First-principles data

At the DFT (r2SCAN) level, Ir shows a N(E) within ~0.2 eV of EF of 0.893 states/eV per atom, a mean magnitude of the group velocity on the Fermi surface of 8.037 10⁵ m/s and a m.p. of 2334 K. In experiments on it, the melting point is 2716 K (secondary reference point). According to DFT (PBE), Pt4GeSi3 (No. 160) has a N(E) within ~0.2 eV of EF of 0.234 states/eV per atom. At the PBE+D3(BJ) level, WNbS4 (No. 187) (under biaxial strain of +3% in the (0001) plane) shows a lattice parameter a of 3.324 Å, a c lattice constant of 11.93 Å, a calculated density of 5.892 g/cm³, an average nearest-neighbour interatomic distance of 2.459 Å, a minimum distance from W to its nearest neighbors of 2.445 Å and a distance from W to its farthest first-shell neighbor of 2.445 Å. According to r2SCANh, cubic ZrSrO3 (No. 221) (input symmetry: Pmmm, pressure: 5 GPa) (remark: doubtful: it includes the strain energy of another functional's geometry) has an enthalpy relative to the Pm-3m phase of 0.02 meV/atom.